Calculated properties

Rh2Sn3 (space group P63/mmc) by DFT-r2SCAN → enthalpy of formation -0.40 eV atom⁻¹
BaSrBiInO6 (space group F-43m) by DFT-r2SCAN → mass density 7.23 g/cm^3, energy above the lowest-energy combination of other phases 46 meV/atom, cohesive energy E_c 4.66 eV atom⁻¹
Ba3BiCr4(PO4)8 (space group P1) by r²SCAN+U → enthalpy of formation -2.58 eV atom⁻¹
ZrPdGa2 (space group Cmcm) by DFT-r2SCAN → enthalpy of formation -0.72 eV atom⁻¹
rock-salt columbium carbide (space group Fm-3m) by DFT-r2SCAN → bulk elastic modulus 313 GPa [experiment: bulk modulus 300 GPa (ultrasonic)]
arsenopyrite-type RuSbTe by DFT-HSE06 → p-type Fermi surface complexity factor calculated with the HSE06 hybrid functional 1.8, m_h* in the lightest direction (HSE06) 0.59 m₀, HSE06-calculated hole mass m_h along the highest-mass direction 0.76 m₀, HSE06 minimum direct VB1–VB2 splitting near the VBM 0.06 eV, assured p-type complexity factor at the HSE06 level 1.7, assured DOS mass m_d* for holes from HSE06 0.94 m₀
ScCoB2 (space group Pnma) by DFT-r2SCAN → net magnetization 0.00 μ_B/atom
NaTaSiO5(001) (space group C2/c) by DFT-r2SCAN → surface energy per unit area 1.28 J m⁻²
Cr4Ni15Ga(312) (space group I4/m), slab: large by DFT-r2SCAN → r²SCAN adsorption energy of H2O -0.82 eV, r²SCAN adsorption energy of NH3 -1.25 eV, r2SCAN adsorption energy difference (H2O minus NH3) 0.426 eV
ErCuW2O8 (space group P-1), neutral oxygen monovacancy by DFT-HSE06 (remark: 4f moments left out) → change in net spin moment caused by a single vacancy 0.00 Bohr magnetons
Tb2HfAl9(112) (space group P4/mmm) by DFT-r2SCAN → surface energy per unit area 1.19 J m⁻²
PbAu2F8 (space group I-4) by DFT-r2SCAN → shear modulus G 9 GPa, Young modulus 25 GPa
PbLaCuS3 (space group Pnma) by DFT-r2SCAN → bulk elastic modulus 64 GPa
Ba9In3O2 (space group P-3m1) by r²SCAN+rVV10 (remark: the magnetic order is undecided) → maximum local magnetic moment 0.17 Bohr magnetons, magnetisation μ_0M 0.01 T, absolute spin polarisation at the Fermi level 40 %
BaRh2P2 (space group I4/mmm) by DFT-r2SCAN → enthalpy of formation -1.10 eV atom⁻¹
WGeAs(10-1) (space group C2/m) by DFT (LDA) → surface energy per unit area 1.63 J m⁻²
PbSBr (space group C2/m) by r²SCAN+rVV10 → enthalpy of formation -0.72 eV atom⁻¹
Y8V7MoO32 (space group I-4) by B3LYP → mass density 4.76 g/cm^3, energy above the lowest-energy combination of other phases 58 meV/atom
zirconium(I) chloride (space group R-3m) by r²SCAN+rVV10 → mean atomic volume 22.6 Å³ per atom [experiment: volume 22.37 Å³/atom (diffraction)]
TiGe (space group Pnma), (210) surface by DFT-r2SCAN (remark: on (210), with the saddle 0.05 eV below the gas) → dissociative adsorption barrier of gas-phase H2O (r2SCAN) 0.00 eV
beta-lanthanum scandium borate (space group R32) by DFT-r2SCAN → mean atomic volume 11.1 Å³ per atom [experiment: LaSc3(BO3)4 (Cc): volume 11.10 Å³/atom (diffraction)]
beta-K2SO4-type dibarium silicate(210) by r²SCAN+rVV10 → surface energy per unit area 0.98 J m⁻²
Hg2CdTe2S (space group Cc), neutral mercury monovacancy, in the mercury-rich limit by r²SCAN+rVV10 → formation energy 1.36 eV
In15TcSe16S8 (space group P1) by r²SCAN+rVV10 → bulk elastic modulus 17 GPa